At the HSE06+D3 level, an isolated sheet of Al₂S₂Se [No. 12] (1L) shows a calculated energy gap of 3.4 eV.
At the optB88-vdW level, an intermetallic TaPd₂(001) slab [No. 139] (slab thickness = 4.2 Å) shows a calculated energy gap of 0.0 eV.
According to HSEsol, an ordered Cd₀.₂₅Zn₀.₇₅O(100) slab [No. 121] (slab thickness = 9.4 Å) has a calculated energy gap of 1.2 eV. When Cd0.25Zn0.75O (alloy, P63mc) is measured, the band gap is 2.46 eV (film, near-band-edge luminescence).
At the r2SCAN+D3(BJ) level, TaAlSe₂S₂ [No. 2] shows a calculated energy gap of 0.0 eV.
According to DFT (r2SCAN), the (10-10) surface of Cd2HgO3 [R-3m] (4.9 Å film) has a calculated energy gap of 0.0 eV.
According to hybrid DFT (HSE06), a (100) slab of ytterbium gold silicide YbAu₂Si₂ (thickness ~11 Å, Ag replacing the outermost Au atoms) has a calculated energy gap of 0.0 eV.
According to sX-LDA, a hexagonal LaBr₃(0001) slab (slab thickness = 15.6 Å) has a calculated energy gap of 4.2 eV. Measurements on bulk LaBr3 (P63/m) find a band gap of 5.9 eV.
At the PBE0 level, Nb₂Ta₂Li₃CsS₁₂ [No. 12] shows a calculated energy gap of 0.9 eV.